DFT results

Compound; Space group; Case; Theory; Remark; Result; measured
SnSi2Ge3; #156; -; PET-OMAD-S (machine-learned potential); -; bulk modulus K 64 GPa; -
rutile (TiO2); -; +1% (001) biaxial strain; revPBE; -; "E(ε) − E(0) 2.015 meV per atom; mean in-plane stress (negative in compression) 2.927 GPa"; -
PdPtIr2Si4; #6; -; SevenNet-l3i5 (machine-learned potential); -; frequency of the lowest Γ-point optical mode (negative values denote imaginary frequencies) 33.62 cm-1; -
CoTlKO2; #15; -; PBE+U; -; atomic volume 26 Å³/atom; -
TiS; #194; ε_[0001] = +0.8%, uniaxial; DFT (PBEsol); -; atomic volume 14 Å³/atom; unstrained TiS (P63/mmc): volume = 15.18 Å³/atom (diffraction)
AuBr; #141; at p = 6 GPa; AM05; -; directionally averaged hole effective mass (harmonic mean) 0.158 m0; -
AlOCl; #59; -; DFT (LDA); -; theoretical electronic band gap 5.7 eV; -
Se; C2/m; -; r2SCAN+D4; -; atomic volume 23 Å³/atom; Se (P21/c): volume = 29.25 Å³/atom (150 K, diffraction)
KCdSb; P4/nmm; +3% biaxial strain in the (001) plane; DFT (PBEsol); -; mean in-plane stress (negative in compression) 1.363 GPa; -
21R-SiC; #160; +2% biaxial strain parallel to (0001), zero out-of-plane strain; EDIP (force field); -; "E(ε) − E(0) 14.46 meV per atom; mean in-plane stress (negative in compression) 10.90 GPa"; -
zinc-blende ZnS; #216; uniaxial ε_[111] = +2%, ε⊥ = 0; GW (G0W0@PBE); -; theoretical electronic band gap 3.2 eV; unstrained ZnS (β, F-43m): band gap = 3.6 eV (0 K)
ordered Sn0.1Si0.4Ge0.5; #82; ε_[100] = +1%, uniaxial; DFT (PBEsol); -; atomic volume 23 Å³/atom; -
NiCo3Si8; #65; ε_[010] = +1%, uniaxial; MACE-MPA-0 (machine-learned potential); -; "E(ε) − E(0) 0.436 meV per atom; applied uniaxial stress (σ > 0 for tension) 1.059 GPa"; -
Ti4Ge3C; #6; -; PET-OMAD-S (machine-learned potential); -; bulk modulus K 107 GPa; -
alpha-MnTe; P63/mmc; -; DFT (PBE); -; "a 4.100 angstrom; c-axis lattice parameter 6.446 angstrom; volumetric mass density 6.462 g/cm^3; mean nearest-neighbour distance 2.863 angstrom"; a = 4.12, c = 6.7 Å (NiAs type, composition may deviate from nominal), density = 6 g/cm³ (hexagonal, 298 K)
Si3GeSn2; #8; ε_[001] = -1.5%, uniaxial; DFT (PBEsol); -; "distance from tin to the furthest atom in its first coordination sphere 2.748 angstrom; mean lateral strain ε_lat 0.367 %"; -
rock-salt GeSe; #225; -; revPBE; -; atomic volume 23 Å³/atom; GeSe (Pnma): volume = 22.57 Å³/atom (diffraction)
Ta2C3; #62; -; PET-OMAD-S (machine-learned potential); -; frequency of the lowest Γ-point optical mode (negative values denote imaginary frequencies) 106.6 cm-1; -
Ga4C; #215; -; DFT (r2SCAN); -; atomic volume 16 Å³/atom; -
Mn6Ti2LiO13; #148; -; PBE+U; -; "a 7.859 angstrom; c-axis lattice parameter 14.37 angstrom"; -
InSbSeTe2; -; freestanding sheet; HSE06@PBE; doubtful; valence band maximum below the vacuum level 5.4 eV; -
V3TiO8; #10; -; revTPSS; -; "electronic density of states near the Fermi level (within about 0.4 eV) 0.417 states/eV per atom; near-EF spin polarization 95.09 %; maximum local spin moment 1.160 μB"; -
Ga5NP3As; #44; -; DFT (PBEsol); -; effective mass of electrons 0.07 m0; -
SiGe; Imm2; -; DFT (PBE); -; atomic volume 22 Å³/atom; -
NbBiI8; #12; -; DFT (LDA); -; theoretical electronic band gap 0.2 eV; -
Cu2ClI; P3m1; -; revPBE+SOC; -; directionally averaged hole effective mass (harmonic mean) 0.417 m0; -
NbTiN2; #123; ε_[001] = +0.8%, uniaxial; DFT (PBE); doubtful: the k-mesh, or the interpolation on it, may be too coarse; "electronic density of states near the Fermi level (within about 0.2 eV) 0.493 states/eV per atom; ⟨vF⟩ 7.279 10⁵ m/s"; -
ZrTi3Si4; Pm; +2.4% biaxial strain in the (100) plane, other dimensions held; DFT (PBE); -; "electronic density of states near the Fermi level (within about 0.2 eV) 0.329 states/eV per atom; E(ε) − E(0) 18.21 meV per atom; mean in-plane stress (negative in compression) 7.325 GPa"; -
ordered PbGe0.5Si0.5; #160; -; MACE-MPA-0 (machine-learned potential); -; "elastic stiffness coefficient c44 1.94 GPa; νH 0.421"; -
TaTiSi; #62; -; MACE-MPA-0 (machine-learned potential); -; frequency of the lowest Γ-point optical mode (negative values denote imaginary frequencies) 93.72 cm-1; -
Li6PAs; P-6m2; +1.5% biaxial strain in the (10-10) plane; HSE06@PBE; -; theoretical smallest direct gap 2.503 eV; -
B2 CoFe; Pm-3m; -2% uniaxial strain along [110]; DFT (PBE); -; "volumetric mass density 8.373 g/cm^3; mean nearest-neighbour distance 2.440 angstrom; minimum distance from Fe to its nearest neighbors 2.440 angstrom; distance from iron to the furthest atom in its first coordination sphere 2.469 angstrom; mean lateral strain ε_lat 0.618 %"; unstrained CoFe (wairauite, Pm-3m): density = 8.23 g/cm³ (calculated from X-ray cell)